Simulation summary

formula; space group; system; functional; remark; result; experimental value
ThTc₂Si₂; I4/mmm, #139; -1.6% biaxial strain in the (001) plane; SevenNet-l3i5 (machine-learned potential); -; lowest q = 0 optical phonon frequency ν_opt (minus sign if imaginary) 59.67 cm^-1; -
chromium niobate (CrNbO₄); Cmmm, #65; +0.75% uniaxial strain along [010]; MACE-MPA-0 (machine-learned potential); -; V/N 11.4 Å³ per atom; -
titanium dioxide (TiO₂); P3₁21, #152; -; rigid-ion Morse (force field); -; V/N 19.2 Å³ per atom; TiO2 (P42/mnm): volume = 10.38 Å³/atom (diffraction)
diamond (carbon); -; at 6 GPa; GFN1-xTB (tight binding); -; theoretical lowest direct band-gap energy E_dir 6.081 eV; C (diamond, Fd-3m) at ambient pressure: smallest direct gap = 7.3 eV (298 K)
CdSmPd; P-62m, #189; -; LDA (VWN); -; "DOS within ~0.2 eV of EF 5.066 states/eV per atom; degree of spin polarisation around EF 92.21 %; maximum spin magnetic moment on a single atom 5.609 Bohr magnetons"; -
Cu₂PI; P-6m2, #187; at 1.5 GPa; PBE+D3(BJ); -; "cell length a 4.036 angstrom; unit-cell edge length c 18.21 angstrom; D_calc 5.526 g/cc; mean nearest-neighbour (NN) spacing 2.380 angstrom; minimum distance from Cu to its nearest neighbors 2.274 angstrom; maximum distance from Cu to its first-shell neighbors 2.661 angstrom"; -
LT-TiPtGe; -; +0.5% biaxial strain in the (111) plane; PBE; -; lowest q = 0 optical phonon frequency ν_opt (minus sign if imaginary) 188.9 cm^-1; -
MnP-type palladium monogermanide; -; -1% biaxial strain in the (010) plane; PBE; -; DOS within ~0.2 eV of EF 0.278 states/eV per atom; -
ordered Si₀.₅Ge₀.₂₅Sn₀.₂₅; R3m, #160; +2.4% uniaxial strain along [1-100]; PET-MAD-S 1.6 (machine-learned potential); without LO-TO splitting; ω_max(Γ) 386 cm^-1; -
HfTi3O8; Pmmm; -; revPBE; doubtful: it includes the strain energy of another functional's geometry; formation energy per atom -2.89 eV per atom; -
ruthenium tetraboride (RuB₄); Pnnm, #58; +2.4% uniaxial strain along [100], other dimensions held; PET-OMAD-S (machine-learned potential); -; "strain energy 4.813 meV atom⁻¹; axial stress under uniaxial loading (tensile positive) 7.279 GPa"; -
TiBiFe₂O₆; R3, #146; -; PBE; -; V/N 11.8 Å³ per atom; -
SbTiNbO6; P-1; +1% biaxial strain in the (001) plane; PET-MAD-S 1.6 (machine-learned potential); -; "strain energy 1.492 meV atom⁻¹; mean in-plane normal stress in the tension-positive convention 1.926 GPa"; -
hexagonal diamond Si; P63/mmc; +1% biaxial strain in the (10-10) plane; PBE; -; lowest q = 0 optical phonon frequency ν_opt (minus sign if imaginary) 106.0 cm^-1; -
PbZnSe₂; -; sheet, +1.5% biaxial strain in its plane; LDA; without LO-TO splitting; ω_max(Γ) 253 cm^-1; -
2H-tungsten diselenide; P6₃/mmc, #194; -1% uniaxial strain along [1-100]; optB88-vdW; -; hole effective mass (harmonic mean over directions) 0.829 m_0; WSe2 (single layer, P63/mmc): hole mass = 0.54 m_e (monolayer, film, ARPES)